DFT results

SrI2 (space group R-3m) by rVV10 (remark: without LO-TO splitting) -> highest-frequency Γ mode without LO–TO splitting 132 cm-1
orthorhombic Ca2S2Se2Sn (space group Pbam, No. 55) by r2SCAN+D3(BJ)-ATM -> computed energy band gap 0.7 eV
hexagonal Cd2MnS3 (space group P63mc, No. 186), biaxially strained by +3% in the (11-20) plane, cell otherwise fixed by DFT-HSE06 (remark: not the ground state; without LO-TO splitting) -> highest-frequency Γ mode without LO–TO splitting 303 cm-1
B2 NiAl (space group Pm-3m), -1% uniaxial strain along [110] by EAM (force field) -> ΔE vs. the undeformed cell 0.564 meV/atom, tension-positive uniaxial stress -1.578 GPa
tetragonal LiOPSr2 (space group P4/mmm, No. 123) by SG4 -> volume per atom 20 Å3/atom
cubic AlCu2Ir (space group F-43m, No. 216) by DFT-PBEsol (remark: without LO-TO splitting) -> highest-frequency Γ mode without LO–TO splitting 313 cm-1
tetragonal AuMo7 (space group P4/mmm, No. 123) by DFT-PBEsol -> volume per atom 16 Å3/atom
tetragonal Cu2Nb3 (space group I4/mmm, No. 139) by SevenNet-l3i5 (machine-learned potential) -> heat of formation 0.0 eV per atom
ZrTi2NbN4 (space group P4/mmm) by PBEsol+DMFT -> largest local d moment surviving at long times in the paramagnet 0.105 μB, highest instantaneous on-site magnetic moment of the d electrons 1.595 μB, quasiparticle mass enhancement 1/Z 1.162
tetragonal O4PtSn (space group I41md, No. 109) by SevenNet-l3i5 (machine-learned potential) -> elastic stiffness c44 72.68 GPa, Voigt-Reuss-Hill Poisson ratio ν_VRH 0.356, longitudinal wave velocity of the polycrystalline aggregate 5.761 km/s, transverse wave speed cT in a polycrystalline solid 2.725 km/s, Debye temperature derived from elastic moduli 398.5 K
tetragonal Au2RhTa (space group P4/mmm, No. 123), lattice fixed to that of TaRhNi2 by DFT (LDA) -> density of states within about 0.2 eV of the Fermi energy 1.133 states/eV per atom, average Fermi velocity 2.623 10⁵ m/s
rhombohedral ordered Cd0.25Zn0.75O (space group R3m, No. 160), lattice fixed to that of MgZn3O4 by DFT (LDA) (remark: doubtful: the gap is so narrow that the bands may be crossed or inverted) -> computed minimum direct energy gap 0.075 eV [measured: Cd0.25Zn0.75O (alloy, P63mc): band gap = 2.46 eV (film, near-band-edge luminescence)]